Calculated properties

Task: estimate the an estimate of Ce³⁺'s light (PBEsol ΔSCF and a learned potential's force constants) result for Ca<sub>2</sub>BN<sub>2</sub>H (Pnma, orthorhombic).
Answer: estimated Stokes shift of the Ce³⁺ emission 0.47 eV and est. emission FWHM per band (Ce³⁺ doublet, 300 K) 329 meV